| Compound | Space group | Functional | Result | measured |
|---|---|---|---|---|
| YbFe$_2$Si$_2$ | I4/mmm, No. 139 | DFT-r2SCAN | λ$_{dip}$ (reflectance) 440 nm; reflectivity at the bottom of the spectral dip 37 % | - |
| ordered SnTe$_{0.5}$S$_{0.5}$ | R$\bar{3}$m, No. 166 | r2SCAN+rVV10 | formation enthalpy -0.33 eV/atom | - |
| lutetium tantalate (LuTaO$_4$) | I4$_1$/a, No. 88 | DFT-r2SCAN | energy offset between the first and second valence bands 0.00 eV | - |
| YMg8Cu4 | I4/mmm | DFT-r2SCAN | B$_0$ 60 GPa | - |
| ZrAsO$_4$ | Cm, No. 8 | DFT-r2SCAN | energy offset between the first and second valence bands 0.06 eV | - |
| RbPu$_2$SbS$_8$ | Cm, No. 8 | r2SCAN+rVV10 shifted to the HSE06 gap | static refractive index n(0) 2.68; high-frequency dielectric constant 7.16; n at 589 nm 2.95; long-wavelength refractive-index anisotropy 0.460; birefringence at 589 nm 0.704; threshold energy for direct absorption of 1 per micrometer 1.61 eV | - |
| Bi$_3$FeO$_6$ | Cmc2$_1$, No. 36 | DFT-HSE06 | max. abs. magnetic moment per Fe atom (within atomic spheres) 3.75 μB; max. abs. magnetic moment per O atom (within atomic spheres) 0.19 μB | - |
| Sc3Rh3Ge2Si | P-62m | DFT-r2SCAN | 400–700 nm absorption cross section per volume of a sphere in water in the small-particle limit 15 μm²/μm³; 700–1350 nm absorption cross section per volume of a sphere in water in the small-particle limit 4.9 μm²/μm³ | - |
| AgNiSnS$_4$ | Imma, No. 74 | DFT-r2SCAN | 4d-projected electron count per Ag site in the occupied bands 9.7; Ag 4d-band center vs. E$_F$ (occupied states) -3.72 eV; 3d-projected electron count per Ni site in the occupied bands 8.5; Ni 3d-band center vs. E$_F$ (occupied states) -2.74 eV; 5s-projected electron count per Sn site in the occupied bands 1.2; Sn 5s-band center vs. E$_F$ (occupied states) -8.41 eV | - |
| Pd3Bi2As | Cmc21 | DFT-r2SCAN | R at λ = 450 nm 60 %; R at λ = 550 nm 64 %; R at λ = 633 nm 64 %; R at λ = 650 nm 65 % | - |
| Cs$_2$BiInBr$_6$ | P2$_1$/c, No. 14 | r2SCAN+rVV10 | hole effective mass perpendicular to the ab plane 0.15 m0; effective mass of holes in the a direction 0.20 m0; hole eff. mass (b direction) 0.20 m0 | - |
| Zr$_2$Rh$_4$Pt$_2$B | I4/mmm, No. 139 | DFT-r2SCAN | 2p-projected electron count per B site in the occupied bands 2.5; B 2p-band center vs. E$_F$ (occupied states) -5.36 eV | - |
| Ba2CuSbO6 | I4/mmm | DFT-r2SCAN | DOS(E$_F$) (with SOC) 0.07 per eV per atom | - |
| YCo9Si2 | I41/amd | DFT-r2SCAN | N_4d(E$_F$) of Y in states/(eV·Y atom) 0.50; N_3d(E$_F$) of Co in states/(eV·Co atom) 0.70; N_3p(E$_F$) of Si in states/(eV·Si atom) 0.34 | - |
| BaThAs2 | R-3m | r2SCAN+rVV10 | formation enthalpy -1.59 eV/atom | - |
| K$_2$ScNpSe$_4$ | P2/m, No. 10 | r2SCAN+rVV10 | V$_{zz}$ at the Sc nucleus 0.75 ×10²¹ V/m²; Sc-site field-gradient asymmetry parameter 0.61; magnitude of the Sc quadrupole coupling constant 3.97 MHz; max. NQR freq. (Sc) 0.817 MHz | - |
| Li$_2$CaCeF$_8$ | I$\bar{4}$, No. 82 | DFT-r2SCAN | NN Li–F separation 1.89 Å; NN Ce–F separation 2.25 Å; NN Ca–F separation 2.32 Å | - |
| (CH6N3)(BF4) | R3m | r2SCAN+rVV10 | electron effective mass m* 2.60 m0 | - |
| ordered Sr$_{0.75}$Ca$_{0.25}$SnO$_3$ | Pm, No. 6 | r2SCAN shifted to the HSE06 gap | static refractive index n(0) 1.93; high-frequency dielectric constant 3.71; n at 589 nm 1.96; long-wavelength refractive-index anisotropy 0.009; birefringence at 589 nm 0.010; constringence 33 | - |
| Sr2CuTeO6 | I4/m | DFT-HSE06 | max. abs. magnetic moment per Cu atom (within atomic spheres) 0.77 μB | ordered moment = 0.69 μB (for Cu, at 1.5 K, by neutron diffraction) |
| copper ultraphosphate (CuP$_4$O$_{11}$) | P$\bar{1}$, No. 2 | r2SCAN+U | 3d-projected electron count per Cu site in the occupied bands 9.1; occupied Cu 3d band centre relative to the VBM -2.64 eV; 3p-projected electron count per P site in the occupied bands 1.1; occupied P 3p band centre relative to the VBM -6.24 eV; 2p-projected electron count per O site in the occupied bands 4.9; occupied O 2p band centre relative to the VBM -3.40 eV | - |
| FrV(SO4)2 | P-3 | r2SCAN+U | magnetic ordering (Curie) temperature 2.1 K; T$_{MF}$ 4.4 K; paramagnetic Curie–Weiss temperature 4.4 K; energy span of the magnon dispersion 1.7 meV | - |
| KAg$_2$CuCl$_6$ | P1, No. 1 | r2SCAN+U+rVV10 | transport spin polarisation 0.0 % | - |
| ScHf$_4$S$_8$ | R$\bar{3}$m, No. 166 | DFT-r2SCAN | DOS(E$_F$) (with SOC) 0.31 per eV per atom; cohesion energy calculated with SO coupling 5.83 eV/atom | - |